Calculated properties

1. ZrGeO4 (I41/a), +1.5% biaxial strain in the (001) plane, other dimensions held: r²SCAN (remark: without LO-TO splitting) highest zone-center phonon frequency 762 cm⁻¹ [observed: unstrained ZrGeO4 (I41/a): highest zone-centre phonon = 802 cm⁻¹ (powder, Raman spectroscopy)]
2. PtNiSi (P4/nmm): PBEsol (remark: without LO-TO splitting) highest zone-center phonon frequency 455 cm⁻¹